Formula  Symmetry  System  measured  Theory  Remark  Result
amorphous multicomponent oxide with In, Ga and Zn cations in a mole ratio of 10:1:1  -  O atom (bonded to 4 In; 3.97 Å from the defect) at interstitial H (charge -1; as a hydroxyl; nearest metals In at 2.4 Å, In at 2.5 Å, In at 2.5 Å, In at 2.6 Å and In at 3.1 Å)  -  r²SCAN  not checked against measurements; a learned potential made the glass; it may ionize in a larger cell; metals trap two of the electrons, and in HSE06 such forms are almost never as stable as charge +1; includes a lasting rearrangement of the glass; without the cell's charged background, about 0.2 eV higher per unit of positive charge; with the core hole its sign may differ  O 1s XPS binding energy shift (initial-state approximation) referenced to the mean of all O sites in the defect-free film -0.08 eV; initial-state ΔBE(O 1s) vs. the same atom without the defect 0.14 eV
gaseous PCl2  -  name: phosphorus dichloride  -  ωB97X-D3(BJ)  -  harmonic frequency ω_1 (of 3 modes, lowest first) 215 cm⁻¹; harmonic frequency ω_2 (of 3 modes, lowest first) 539 cm⁻¹; harmonic frequency ω_3 (of 3 modes, lowest first) 551 cm⁻¹
insertion reaction SiH2Cl2 + SiF2 → SiH2ClSiClF2 in the gas phase  -  -  -  CCSD(T)//ωB97X-D3(BJ)  -  enthalpy of reaction at 298 K -127.2 kJ/mol
Nb5Sb4  I4/m, no. 87  -  a = 10.314, c = 3.557 Å (diffraction)  r²SCAN  -  a 10.382 Å; lattice constant c 3.586 Å
elementary step SiI* → I* + Si* on C54-TiSi2(111) with Si termination  -  -  -  r2SCAN+rVV10//rev-vdW-DF2  the same calculation in rev-vdW-DF2 missed its lab check; the saddle is mainly another motion than the bond's breaking  forward activation barrier from the adsorbed reactant 0.37 eV
gas-phase reaction Al(CH3CH(CH3)O)(C2H5)2 → Al(C2H5)2(CH3) + CH3CHO  -  -  -  PBE0-D3(BJ)  the same calculation in ωB97M-V missed its lab check on main-group barriers; the saddle lies below the separated products  single-step activation enthalpy at 298 K 150.6 kJ/mol; ΔS‡ at 298 K and 1 bar for one step -13 J/(mol K)
H2O + SiF3(SiH2OH) reaction yielding SiHF3 + SiH2(OH)2 in water  -  purely implicit solvation in pure water, undissociated molecules at 1 M  -  DLPNO-CCSD(T)/CBS//B3LYP-D4 plus ωB97M-V/SMD solvation  checked against only a few measurements  ΔG at 25 °C -128.0 kJ/mol
one Co atom on free-standing monolayer 1H-WS2 with a vacancy of one W and all its six S neighbours  -  -  -  rev-vdW-DF2 on r2SCAN+rVV10 geometries  the same calculation in r2SCAN+rVV10 missed its lab check; the empty opening is metastable  −ΔE_ads at the most stable site, relative to the free atom 6.10 eV; energy relative to an adatom on the pristine sheet at its deepest site -3.59 eV
Ru(0001) (clean)  -  band of the Ru-O stretch of O bonded to Mo and Ru (one mode per cell) at the reacting site after the step MoOCl4 → MoOCl3* + Cl*, 1.0 nm² supercell  -  PBEsol  such values missed their lab check in r2SCAN+rVV10; the product may have lower forms  harmonic frequency 401 cm⁻¹
neutral As atom interacting with a neutral Lu atom in vacuum  -  lowest-lying state found, measured from the free-atom dissociation limit  -  scalar-relativistic MP2  not checked against measurements  two-body interaction energy at 0.6 Å separation 1479.4 eV; two-body interaction energy at 0.7 Å separation 809.6 eV; two-body interaction energy at 0.8 Å separation 470.3 eV; two-body interaction energy at 0.9 Å separation 287.3 eV; two-body interaction energy at 1 Å separation 180.5 eV; two-body interaction energy at 1.1 Å separation 114.2 eV
Al  Fm-3m, no. 225  freestanding 0.69-nm-thick (111)-oriented thin film, 3 atomic layers thick, top surface covered by an ordered nitrogen overlayer at 7.3 atoms nm⁻²  -  PBEsol on rescaled r2SCAN geometries  -  DOS(E_F) normalised by the number of atoms in the conductor 0.392 states/(eV atom)
interstitial H near the interface of Al2O3 on As-terminated In0.5Ga0.5As(001)  -  interface 2: Al2O3/bottom In0.5Ga0.5As(001) face, termination: As, depth into In0.5Ga0.5As: 1.2 Å, bonded neighbors: 1 As (charge +1), 1 As (charge -1)  -  HSE06  one site in one model; a metastable level; includes a wider rearrangement of the stack; this method missed its lab check  E_T,vert(0→-1) − E_V(In0.5Ga0.5As) 0.72 eV; relaxation energy after the vertical transition from charge 0 to -1 0.44 eV; E_T,vert(-1→0) − E_V(In0.5Ga0.5As) -0.19 eV; relaxation energy after the vertical transition from charge -1 to 0 0.47 eV; configuration coordinate displacement ΔQ for the 0/-1 transition 7.1 amu^½ Å
the gas-phase dissociation TiF4(OH2)⁻ (in loosely held pieces) → TiF3(OH2)⁻ (as loosely held pieces) + F  -  -  -  ωB97M-V//ωB97X-D3(BJ)  not checked against measurements; a ground state's spin is unsure  energy change on dissociation at 0 K 6.35 eV
hydroxylated m-ZrO2(-111) slab with 4.5 bridge-bonded OH per nm² of surface  -  C atom (in C9H17N2O3Zr; bonded to H, 2 C and Zr; C-C 1.39 to 1.41 Å, C-Zr 2.55 Å) of the adsorbed product of the step O-Zr(C5H5)(NMe2)2* + O3 → O-Zr(NMe2)2(C5H5O3)* (earlier: ZrCp(NMe2)3 binds at O-H and loses NMe2 as HNMe2), θ = 0.75 nm⁻²  -  PBEsol ΔSCF on r2SCAN+rVV10 geometries  its lab check passed, but had no case like this; the product may have lower forms  BE(C 1s) relative to E_vac of the surface prior to adsorption (single-line experimental calibration) 289.65 eV
bare, unpassivated NiSi(010) (space group No. 62, Pnma setting, b shortest)  -  surface Ni atom (bonded to 4 Si, and to Cl of the adsorbate; 0.2 Å above the adsorbate-free surface's top heavy atom) beside intact adsorbed SiH3Cl, θ = 0.89 nm⁻²  -  RPBE ΔSCF on r2SCAN+rVV10 geometries  its lab check passed, but had no case like this; the thin slab distorts; the surface is metastable, as it has a lower form; partly dissociated, with a bond stretched by over 18%; at best metastable, as a reacted form is lower  XPS chemical shift of Ni 2p3/2 from the substrate component -0.80 eV
gas-phase reaction B(OiPr)3 → B(OiPr)2 + OiPr  -  -  -  ωB97M(2)//PBE0-D3(BJ)  not checked against measurements  bond dissociation energy at 298 K (as an enthalpy) 571.7 kJ/mol